First-principles data

With DFT-r2SCAN, we obtain for manganese molybdenum nitride (Mn4MoN5) [R3m] a volume of 9.5 Å³ per atom. With DFT-r2SCAN, we obtain for Ca8Sn [I4/mmm] a volume of 37.4 Å³ per atom. With DFT-r2SCAN, we obtain for CoPt3Al4 [Im-3m] a volume of 13.8 Å³ per atom. With r2SCAN+U, we obtain for Sr3Cu2Mo4O16 [P-1] a volume of 14.7 Å³ per atom. With DFT-r2SCAN, we obtain for calcium gallium aluminum oxide (Ca4Ga7AlO16) [Pmn21] a volume of 10.2 Å³ per atom. With r2SCAN+U, we obtain for lithium iron oxide (LiFeO2) [Pnma] a volume of 8.9 Å³ per atom. With DFT-HSE06, we obtain for strontium titanium niobium oxide (Sr7Ti6Nb2O24) [R32] a volume of 12.3 Å³ per atom. Calculations on BeSiB2N4 [Pmn21] with DFT-r2SCAN yield a volume of 7.0 Å³ per atom. With DFT-r2SCAN, we obtain for Eu2Ca3C3P2 [Pnma] a volume of 19.7 Å³ per atom. With r2SCAN+rVV10, we obtain for SiP2O7NH3 [P3] a volume of 9.5 Å³ per atom. Calculations on Sr3ONF [Pnma] with DFT-HSE06 yield a volume of 18.2 Å³ per atom. With DFT-r2SCAN, we obtain for magnesium titanium osmium oxide (Mg16Ti15OsO48) [R3] a volume of 10.2 Å³ per atom. Calculations on InZr2C MAX phase with DFT-PBEsol yield a volume of 17.9 Å³ per atom. With DFT-PBEsol, we obtain for hafnium thallium gallium boride (Hf3Tl2GaB3) [P321] a volume of 15.9 Å³ per atom. Calculations on SnRhMg2SbO8 [C2] with DFT-HSE06 yield a volume of 11.7 Å³ per atom. Calculations on the Mg-Rh-Bi compound Mg3Rh3Bi [R-3m] with DFT-r2SCAN yield a volume of 17.7 Å³ per atom. With DFT-r2SCAN, we obtain for calcite-type GaBO3 [R-3c] a volume of 8.6 Å³ per atom. When it is measured, the volume is 8.53 Å³/atom (100 K, diffraction). Calculations on the Hf-Ni-Hg-Al compound Hf16Ni31HgAl16 [Cm] with DFT-r2SCAN yield a volume of 13.9 Å³ per atom. With PBE0, we obtain for aluminum tantalum oxide (AlTaO4) [Cmmm] a volume of 10.3 Å³ per atom. As measured, AlTaO4 (C2/m) has a volume of 11.73 Å³/atom (diffraction). Calculations on Al2Ir3Os2ZrHf2LiSi [Imm2] with DFT-r2SCAN yield a volume of 15.2 Å³ per atom. Calculations on Sn8BeLa16Ca7O48 [P1] with DFT-HSE06 yield a volume of 14.2 Å³ per atom. With r2SCAN+rVV10, we obtain for cesium scandium telluride (CsScTe2) [I4/mcm] a volume of 39.6 Å³ per atom. With r2SCAN+rVV10, we obtain for Rb5AuSe2 [I4/mcm] a volume of 35.2 Å³ per atom. Calculations on lithium calcium copper oxide (LiCa3CuO6) [R-3c] with DFT-r2SCAN yield a volume of 11.2 Å³ per atom. Calculations on magnesium vanadium oxide (Mg2VO5) [Pnnm] with r2SCAN+U yield a volume of 13.3 Å³ per atom. With r2SCAN+D4, we obtain for ikunolite (Bi4S3) a volume of 28.9 Å³ per atom. Experiment gives it a volume of 27.83 Å³/atom (diffraction). Calculations on tantalum iron phosphide (TaFeP) [Pnma] with r2SCAN+rVV10 yield a volume of 12.3 Å³ per atom. With DFT-r2SCAN, we obtain for cobalt copper aluminum germanide (Co21Cu6Al25Ge2) [R-3m] a volume of 11.8 Å³ per atom. Calculations on SnB3O6 [R3] with DFT-r2SCAN yield a volume of 12.0 Å³ per atom. With r2SCAN+rVV10, we obtain for Bi23MoSbAs7Te24 [Cm] a volume of 33.7 Å³ per atom. Calculations on potassium niobium selenide (KNbSe2) [P21/m] with r2SCAN+rVV10 yield a volume of 23.0 Å³ per atom. Experiment gives KNbSe2 (P63/mmc) a volume of 22.34 Å³/atom (diffraction). Calculations on HfW2O8 [C2/m] with DFT-r2SCAN yield a volume of 15.7 Å³ per atom.